Simulation summary

According to MACE-MPA-0 (a learned potential that was trained on PBE), at its own relaxed structure and not DFT's, α-VIr (Cmmm) has an average volume per atom of 13.7 Å3/atom. Experiment gives VIr (Cmmm) a volume of 13.67 Å³/atom (diffraction).